{"compound": "TiSiC₂", "space_group": "R3m, No. 160", "method": "PBEsol", "calculated bandgap energy [eV]": 1.22}
{"compound": "VNbTiN₃", "space_group": "P-6m2, No. 187", "system": "P-6m2-type order, 0% pairs of dissimilar atoms", "method": "PW91", "calculated bandgap energy [eV]": 0.00}
{"compound": "rubidium graphite (RbC₈)", "space_group": "P6/mmm, No. 191", "system": "-1% uniaxial deformation along [0001]", "method": "LDA", "calculated bandgap energy [eV]": 0.00, "expt.": "unstrained RbC8 (Fddd): band gap = 0 eV (a metal, no gap)"}
{"compound": "phosphorus tribromide (PBr₃)", "space_group": "P6₃, No. 173", "system": "(0001)-plane biaxial strain: +1%, cell clamped out of plane", "method": "PBE0", "calculated bandgap energy [eV]": 4.81}
{"compound": "AlBN₂", "space_group": "P-6m2, No. 187", "system": "P = 4.5 GPa", "method": "LDA (VWN)", "calculated bandgap energy [eV]": 1.87}
{"compound": "Ni₂HfSi₂", "space_group": "I4/mmm, No. 139", "system": "P = 3 GPa", "method": "PBE", "calculated bandgap energy [eV]": 0.00}
{"compound": "ordered Ba₀.₅Sr₀.₅RuO₃", "space_group": "Amm2, No. 38", "system": "+1.2% biaxial strain parallel to (001)", "method": "revTPSS", "calculated bandgap energy [eV]": 0.00}
{"compound": "RuMn₃La₄Si₄", "space_group": "Pmm2, No. 25", "method": "PBEsol", "calculated bandgap energy [eV]": 0.00}
{"compound": "ordered CdS₀.₅Se₀.₅", "space_group": "R3m, No. 160", "method": "HSE06@PBE", "calculated bandgap energy [eV]": 1.39}
{"compound": "WGe2SiO8", "space_group": "Imm2", "system": "at 4 GPa", "method": "PBE", "calculated bandgap energy [eV]": 0.00}
{"compound": "ε-iron monosilicide", "space_group": "P2₁3, No. 198", "system": "P = 4 GPa", "method": "r2SCAN", "calculated bandgap energy [eV]": 0.32, "expt.": "FeSi (B20 cubic chiral, P213) at ambient pressure: band gap = 0.06 eV (single crystal, electrical resistivity)"}
{"compound": "GaCsO₂", "space_group": "P4/mmm, No. 123", "method": "LDA", "calculated bandgap energy [eV]": 0.00}